* silicon(IV) oxide (space group P6<sub>3</sub>22), Nb-on-Si substitution, 1 in 12: SCAN+rVV10 net magnetic moment of the simulation cell (spin only) 1 μB, largest local spin magnetic moment μ<sub>spin</sub> 0.790 μB
* Nb<sub>2</sub>Au<sub>12</sub>ZnNi (space group I4/mmm): DFT-PBEsol V/N 16.5 Å³ per atom
* RuPtNi<sub>2</sub>Al<sub>4</sub> (space group P4mm), neutral missing Ru atom, 32-atom cell: DFT-r2SCAN density of states within about 0.4 eV of the Fermi energy 0.390 states/eV per atom
* ZrTa<sub>4</sub>C<sub>5</sub> (space group I4/mmm): PET-OMAD-S (machine-learned potential) isotropic shear modulus μ (Hill approximation) 156.9 GPa, isotropic Young's modulus in the Voigt–Reuss–Hill (VRH) scheme 398.1 GPa, C<sub>11</sub> 486.6 GPa, C<sub>12</sub> 258.1 GPa, C<sub>13</sub> 112.5 GPa, C<sub>33</sub> 643.4 GPa; vs expt.: Ta0.8Zr0.2C (alloy, Fm-3m): Young's modulus 520 GPa (nanoindentation); ZrTa4C5 (Fm-3m): shear modulus 178 GPa (298 K, about 91% dense)
* TlCr<sub>3</sub>Se<sub>5</sub> (space group P-1), Ni-on-Cr substitution (site 3 of 4), 1 in 12: SCAN+rVV10 (remark: doubtful: it includes the strain energy of another functional's geometry) ΔE<sub>sub</sub> 1.59 eV
* Cd6S5Se (space group P1), Cl substituting for S (site 2 of 3), 1 in 15: r2SCAN+rVV10 calculated widest DOS gap near the Fermi level E<sub>F</sub> 1.367 eV, calculated energy gap between occupied and unoccupied states 0.000 eV
* (100) Ge<sub>9</sub>C surface (space group Imm2), 5.8 Å film: DFT-HSE06 density of states within about 0.2 eV of the Fermi energy 0.276 states/eV per atom
* zinc-blende GaN (space group F-43m), Cr substituting for Ga, 1 in 27: DD-r2SCANH (remark: doubtful: the run may have ended in a false, metastable or unconverged electronic or spin state) calculated widest DOS gap near the Fermi level E<sub>F</sub> 2.563 eV; vs expt.: undoped GaN (zincblende, F-43m): band gap 3.3 eV (low temperature)
* Cu<sub>2</sub>CdSiO<sub>4</sub> (space group Pmn2<sub>1</sub>): SevenNet-0 (machine-learned potential) K<sub>0</sub> 97 GPa
* HfZrMoN<sub>3</sub> (space group P6<sub>3</sub>mc), C-on-N substitution (next to 3 Hf and 3 Mo), 1 in 24: SOGGA density of states within about 0.4 eV of the Fermi energy 0.447 states/eV per atom
* La2PtGe3 (space group Pmm2), Sr substituting for La (next to 8 Ge and 4 Pt), 1 in 8: DFT-HSE06 ΔE<sub>sub</sub> 0.92 eV
* (010) ScInAlN<sub>3</sub> surface (space group C2/c), 4.7 Å film: DFT-r2SCAN specific surface energy 2.43 J m-2